WRu3O8 in P2/m, No. 10 | r2SCAN+rVV10 (remark: doubtful: the average over energy may be far from the value at the Fermi level itself, and can even change the other way) | density of states N(E) averaged over approximately EF ± 0.4 eV 0.543 states/eV per atom
HfIr3Rh3As4 in Amm2, No. 38, -1% biaxial strain in the (100) plane | rev-vdW-DF2 | density of states N(E) averaged over approximately EF ± 0.4 eV 0.517 states/eV per atom | E_strained − E_unstrained 1.810 meV per atom | average in-plane stress (tensile positive) -1.872 GPa
RuGe2 in Cmce, No. 64, -1% biaxial strain in the (001) plane | BLYP | density of states N(E) averaged over approximately EF ± 0.4 eV 0.692 states/eV per atom | E_strained − E_unstrained 1.300 meV per atom | average in-plane stress (tensile positive) -1.082 GPa
CrOsO6 in P4/mbm, No. 127, -0.5% biaxial strain in the (001) plane | DFT-r2SCAN | density of states N(E) averaged over approximately EF ± 0.4 eV 0.416 states/eV per atom | E_strained − E_unstrained 0.766 meV per atom | average in-plane stress (tensile positive) -1.521 GPa
AgNiO2 in P6_3/mmc, No. 194 | DFT-PBE | density of states N(E) averaged over approximately EF ± 0.4 eV 0.487 states/eV per atom | spin polarization ratio near the Fermi energy 69.23 % | largest local magnetic moment (spin contribution) 0.721 Bohr magnetons [expt.: AgNiO2 (2H delafossite, charge-ordered tripled cell, P6322): ordered moment 1.552 μB (for Ni, 4 K, neutron powder diffraction)]
Sn4SSe7 in P3m1, No. 156, on the lattice of Mo4SSe7 | DFT-r2SCAN (remark: doubtful) | density of states N(E) averaged over approximately EF ± 0.4 eV 0.606 states/eV per atom
Sb2TaMoO8 in I-4, No. 82 | DFT-PBE (remark: doubtful) | density of states N(E) averaged over approximately EF ± 0.4 eV 0.183 states/eV per atom | largest local magnetic moment (spin contribution) 0.412 Bohr magnetons
Mo3ReS8 in P-6m2, No. 187, at 6 GPa | vdW-DF | density of states N(E) averaged over approximately EF ± 0.4 eV 0.241 states/eV per atom
Pb5Ge7 in C2 | DFT (LDA) | density of states N(E) averaged over approximately EF ± 0.4 eV 0.452 states/eV per atom
VTa2NbSe8 in Pmmm, No. 47 | DFT-PBEsol | density of states N(E) averaged over approximately EF ± 0.4 eV 0.616 states/eV per atom | spin polarization ratio near the Fermi energy 15.07 %
TaW2MoS8 in Pmm2, No. 25 | rev-vdW-DF2 | density of states N(E) averaged over approximately EF ± 0.4 eV 0.277 states/eV per atom
CdSn3Cu2O6 in P4mm | rev-vdW-DF2 | density of states N(E) averaged over approximately EF ± 0.4 eV 0.253 states/eV per atom | spin polarization ratio near the Fermi energy -2.39 %
TiW2NbCo8 in P3m1 | vdW-DF-C09 | density of states N(E) averaged over approximately EF ± 0.4 eV 1.472 states/eV per atom | largest local magnetic moment (spin contribution) 0.009 Bohr magnetons
CaCdIn10 in P6/mmm | DFT-PBE (remark: doubtful) | density of states N(E) averaged over approximately EF ± 0.4 eV 0.467 states/eV per atom
Sr3Nb2TiO9 in P-3m1, No. 164 | WC | density of states N(E) averaged over approximately EF ± 0.4 eV 0.218 states/eV per atom
CoFe7B4 in Cmm2 | DFT-PBEsol | density of states N(E) averaged over approximately EF ± 0.4 eV 0.865 states/eV per atom | spin polarization ratio near the Fermi energy -10.96 % | largest local magnetic moment (spin contribution) 1.810 Bohr magnetons
ZrWMo2Se2Te6 in Pm, at 8 GPa | DFT-PBE | density of states N(E) averaged over approximately EF ± 0.4 eV 0.423 states/eV per atom
RuCoNi2Ge4 in Pm | DFT-PBEsol | density of states N(E) averaged over approximately EF ± 0.4 eV 0.426 states/eV per atom
Mo2TiVO8 in Pmmm, No. 47 | DFT (LDA) (remark: doubtful: the cells may be in different spin or electronic states, so their differences needn't come from the stated change) | density of states N(E) averaged over approximately EF ± 0.4 eV 0.628 states/eV per atom
Ba2Cu3O4Cl2 in I4/mmm, +2.25% shear strain between [001] and [100] | DFT-PBE | density of states N(E) averaged over approximately EF ± 0.4 eV 0.286 states/eV per atom
Co4GeSi in Pmc2_1, No. 26, spins ferromagnetic | rVV10 | density of states N(E) averaged over approximately EF ± 0.4 eV 1.041 states/eV per atom | spin polarization ratio near the Fermi energy -7.05 % | largest local magnetic moment (spin contribution) 0.468 Bohr magnetons
face-centered tetragonal In | DFT (LDA) | density of states N(E) averaged over approximately EF ± 0.4 eV 0.452 states/eV per atom | highest zone-center phonon frequency of the computed cell 97.17 cm^-1
Ti3W3Al2C4 in P-3m1, No. 164, -2.25% biaxial strain in the (10-10) plane | r2SCAN+SOC | density of states N(E) averaged over approximately EF ± 0.4 eV 0.312 states/eV per atom
HfZrTi2Re8 in P3m1, No. 156 | DFT-PBEsol | density of states N(E) averaged over approximately EF ± 0.4 eV 1.004 states/eV per atom